| compound | space group | system | functional | remark | result | measured |
|---|---|---|---|---|---|---|
| TiGa7AuMg15Ag8S32 | No. 1 | - | r2SCANh | - | magnetization M 0.00 μ_B/atom | - |
| tetragonal spinel V2CoO4 | - | - | r2SCAN+U | - | compression modulus 187 GPa | V2CoO4 (Fd-3m): bulk modulus 178 GPa (powder, 295 K, synchrotron XRD in a diamond anvil cell) |
| OsSi4P4 | P1 | (10-1) surface | r2SCAN | may be polar | E_surf 1.53 J m-2 | - |
| Na2SeS4 | No. 15 | - | HSE06+D3 | - | formation energy -0.59 eV/atom | - |
| SiOTe | No. 14 | - | r2SCAN+rVV10 | - | volume per atom 25.0 Å³/atom | - |
| Al15Zr7HfSc17C32 | No. 8 | - | r2SCAN | - | shear modulus of elasticity 122 GPa; Young's modulus (Y) 296 GPa | - |
| foordite (tin niobate) | - | (100) facet | r2SCAN | - | E_surf 0.43 J m-2 | - |
| Y5Sc2Pt2 | C2/c | - | a learned potential, on a structure that the potential relaxed and DFT didn't | - | mean atomic volume of the structure optimised with a machine-learned potential and not with DFT 26.27 Å³/atom; E_f (MLIP energy and geometry, not DFT-relaxed) -0.601 eV/atom; MLIP energy above competing phases (MLIP-relaxed structure, no DFT relaxation) 66 meV atom⁻¹ | - |
| La3B3N | P-1 | - | r2SCAN | - | weighted surface energy of the Wulff shape 0.92 J m-2; fractional area of the dominant set of symmetry-equivalent faces on the Wulff polyhedron 17 %; ECS flatness 1.42; degree of elongation of the equilibrium particle shape 1.04; equilibrium morphology sphericity 0.92; formation energy at a particle size of 5 nm -0.593 eV/atom | - |
| TiCaTeO6 | No. 149 | (0001) facet | r2SCAN | may be polar | E_surf 2.11 J m-2 | - |
| Y4N2Po3 | C2/m | elements: metals | r2SCAN | another defect is cheaper | formation energy of the most stable exchange antisite pair 4.90 eV | - |
| Ba2AuO3 | Cmcm | (401) surface | r2SCAN+rVV10 | may be polar | E_surf 0.90 J m-2 | - |